First-principles data

Y$_{2}$Ag$_{3}$BiS$_{6}$ (#12) | r2SCAN | bulk modulus divided by modulus of rigidity 4.35 | longitudinal sound velocity v$_{L}$ 3.93 km/s | speed of sound (transverse waves) 1.65 km/s | average sound speed v$_{avg}$ 1.87 km/s | Debye temperature (Θ$_{D}$) 199 K | minimum lattice thermal conductivity 0.52 W/(m K)
La2Cu3AuGe4 (P-4m2) | r2SCAN (remark: metallic, and in good metals electrons carry most of the heat) | bulk modulus divided by modulus of rigidity 2.16 | longitudinal sound velocity v$_{L}$ 4.42 km/s | speed of sound (transverse waves) 2.36 km/s | average sound speed v$_{avg}$ 2.64 km/s | Debye temperature (Θ$_{D}$) 296 K | minimum lattice thermal conductivity 0.72 W/(m K)
ScIrGa$_{5}$ (#123) | r2SCAN (remark: metallic, and in good metals electrons carry most of the heat) | bulk modulus divided by modulus of rigidity 2.37 | longitudinal sound velocity v$_{L}$ 4.53 km/s | speed of sound (transverse waves) 2.35 km/s | average sound speed v$_{avg}$ 2.63 km/s | Debye temperature (Θ$_{D}$) 305 K | minimum lattice thermal conductivity 0.78 W/(m K)
C$_{22}$H$_{32}$N$_{2}$O$_{5}$ (#1) | r2SCAN+rVV10 | bulk modulus divided by modulus of rigidity 2.49 | longitudinal sound velocity v$_{L}$ 3.50 km/s | speed of sound (transverse waves) 1.79 km/s | average sound speed v$_{avg}$ 2.00 km/s | Debye temperature (Θ$_{D}$) 292 K | minimum lattice thermal conductivity 0.94 W/(m K)
NaYSe2 (R-3m) | r2SCAN+rVV10 | bulk modulus divided by modulus of rigidity 1.48 | longitudinal sound velocity v$_{L}$ 4.34 km/s | speed of sound (transverse waves) 2.58 km/s | average sound speed v$_{avg}$ 2.86 km/s | Debye temperature (Θ$_{D}$) 291 K | minimum lattice thermal conductivity 0.62 W/(m K)
Hf$_{4}$PtAl (#97) | r2SCAN (remark: metallic, and in good metals electrons carry most of the heat) | bulk modulus divided by modulus of rigidity 4.81 | longitudinal sound velocity v$_{L}$ 3.67 km/s | speed of sound (transverse waves) 1.48 km/s | average sound speed v$_{avg}$ 1.68 km/s | Debye temperature (Θ$_{D}$) 184 K | minimum lattice thermal conductivity 0.50 W/(m K)
CsBrF (I4/mmm) | r2SCAN+rVV10 | bulk modulus divided by modulus of rigidity 2.67 | longitudinal sound velocity v$_{L}$ 2.84 km/s | speed of sound (transverse waves) 1.42 km/s | average sound speed v$_{avg}$ 1.59 km/s | Debye temperature (Θ$_{D}$) 153 K | minimum lattice thermal conductivity 0.33 W/(m K)
Zr$_{3}$Pd$_{4}$P$_{3}$ (#62) | r2SCAN (remark: metallic, and in good metals electrons carry most of the heat) | bulk modulus divided by modulus of rigidity 2.36 | longitudinal sound velocity v$_{L}$ 5.79 km/s | speed of sound (transverse waves) 3.01 km/s | average sound speed v$_{avg}$ 3.37 km/s | Debye temperature (Θ$_{D}$) 400 K | minimum lattice thermal conductivity 1.0 W/(m K)
Cu$_{2}$AuAlSe$_{4}$ (#121) | r2SCAN (remark: metallic, and in good metals electrons carry most of the heat) | bulk modulus divided by modulus of rigidity 6.86 | longitudinal sound velocity v$_{L}$ 3.70 km/s | speed of sound (transverse waves) 1.29 km/s | average sound speed v$_{avg}$ 1.47 km/s | Debye temperature (Θ$_{D}$) 156 K | minimum lattice thermal conductivity 0.44 W/(m K)
Y2Co3IrP4 (P-4m2) | r2SCAN (remark: metallic, and in good metals electrons carry most of the heat) | bulk modulus divided by modulus of rigidity 1.80 | longitudinal sound velocity v$_{L}$ 6.16 km/s | speed of sound (transverse waves) 3.48 km/s | average sound speed v$_{avg}$ 3.87 km/s | Debye temperature (Θ$_{D}$) 476 K | minimum lattice thermal conductivity 1.2 W/(m K)
FeNi$_{4}$Zn$_{3}$ (#123) | r2SCAN (remark: metallic, and in good metals electrons carry most of the heat) | bulk modulus divided by modulus of rigidity 2.70 | longitudinal sound velocity v$_{L}$ 5.31 km/s | speed of sound (transverse waves) 2.64 km/s | average sound speed v$_{avg}$ 2.96 km/s | Debye temperature (Θ$_{D}$) 391 K | minimum lattice thermal conductivity 1.2 W/(m K)
NbW4Mo (C2/m) | r2SCAN (remark: metallic, and in good metals electrons carry most of the heat) | bulk modulus divided by modulus of rigidity 2.13 | longitudinal sound velocity v$_{L}$ 5.43 km/s | speed of sound (transverse waves) 2.92 km/s | average sound speed v$_{avg}$ 3.26 km/s | Debye temperature (Θ$_{D}$) 384 K | minimum lattice thermal conductivity 0.98 W/(m K)
Sc$_{5}$Ni$_{4}$Ir (#123) | r2SCAN (remark: metallic, and in good metals electrons carry most of the heat) | bulk modulus divided by modulus of rigidity 2.32 | longitudinal sound velocity v$_{L}$ 5.40 km/s | speed of sound (transverse waves) 2.83 km/s | average sound speed v$_{avg}$ 3.16 km/s | Debye temperature (Θ$_{D}$) 375 K | minimum lattice thermal conductivity 0.98 W/(m K)
Sb2Te3 (P-3m1) | r2SCAN+rVV10 | bulk modulus divided by modulus of rigidity 1.86 | longitudinal sound velocity v$_{L}$ 2.87 km/s | speed of sound (transverse waves) 1.61 km/s | average sound speed v$_{avg}$ 1.79 km/s | Debye temperature (Θ$_{D}$) 165 K | minimum lattice thermal conductivity 0.33 W/(m K) [measured: Sb2Te3 (R-3m): longitudinal speed of sound 2.95 km/s (polycrystal, 300 K, resonant ultrasound), transverse speed of sound 1.75 km/s (polycrystal, 300 K, resonant ultrasound), mean speed of sound 1.85 km/s (powder, 20 K, Debye average from the Debye level in nuclear inelastic scattering); Sb2Te3 (phase not stated): Debye temperature 160 K (80 K)]
α-domeykite (Cu$_{3}$As) | r2SCAN (remark: metallic, and in good metals electrons carry most of the heat) | bulk modulus divided by modulus of rigidity 2.69 | longitudinal sound velocity v$_{L}$ 4.58 km/s | speed of sound (transverse waves) 2.28 km/s | average sound speed v$_{avg}$ 2.56 km/s | Debye temperature (Θ$_{D}$) 319 K | minimum lattice thermal conductivity 0.89 W/(m K)
C$_{5}$H$_{6}$FN$_{3}$O$_{3}$ (#11) | r2SCAN+rVV10 | bulk modulus divided by modulus of rigidity 2.51 | longitudinal sound velocity v$_{L}$ 4.04 km/s | speed of sound (transverse waves) 2.06 km/s | average sound speed v$_{avg}$ 2.31 km/s | Debye temperature (Θ$_{D}$) 328 K | minimum lattice thermal conductivity 1.0 W/(m K)